Computed values

K2Al2Se3S (Pm); DFT (PBEsol); imaginary refractive index (193 nm): 1.867
LaBiS (P4/nmm); LAK (remark: doubtful: the k-mesh, or the interpolation on it, may be too coarse); electronic density of states near the Fermi level (within about 0.2 eV): 0.065 states/eV per atom
C10H6Cl2N2S2 (P-1), at a pressure of 3 GPa; GW (G₀W₀@r2SCAN); theoretical Eg (direct): 3.981 eV
CaPd4O8 (R-3m); DFT (PBEsol); electronic density of states near the Fermi level (within about 0.4 eV): 0.763 states/eV per atom
Ti3CrGe4 (R-3m); r2SCAN meta-GGA (remark: doubtful: it includes the strain energy of another functional's geometry); formation energy from the elements: -0.32 eV per atom
Fe2Co3 (P3m1), -1% uniaxial strain along [0001]; CHGNet 0.3.0 (machine-learned potential); volume: 10.8 A^3/atom
LuBiC3N6 (R3), -1% (0001) biaxial strain; HSE06 hybrid DFT; electron band mass: 1.09 mₑ
MgIrSn2 (Cmcm); DFT (PBEsol); volume: 20.2 A^3/atom
Zn6S3Se2Te (R3m), +1.5% [0001]/[1-100] shear strain; HSE06 hybrid DFT; theoretical Eg (direct): 1.262 eV; strain energy: 0.409 meV per atom; shear component of the stress tensor: 0.386 GPa
GeO2 (germanium oxide) (Pnma); SevenNet-l3i5 (machine-learned potential); volume: 10.6 A^3/atom; vs measured: GeO2 (P42/mnm): volume 9.26 Å³/atom (diffraction)
PbSbSe2I (C2/m), at 4.5 GPa; PET-MAD-S 1.6+D3(BJ) (machine-learned potential); volume: 29.0 A^3/atom
SrVFeP2 (I-4m2); DFT (PBEsol); magnetization M: 0.21 Bohr magnetons per atom